Crystal & Space group & Case & Method & Atomic volume [Å³/atom] & observed \\
\hline
Li13Sn5 & P-3m1, no. 164 & at 3 GPa & WC & 16.5 & Li13Sn5 (P-3m1) at ambient pressure: volume 18.20 Å³/atom (diffraction) \\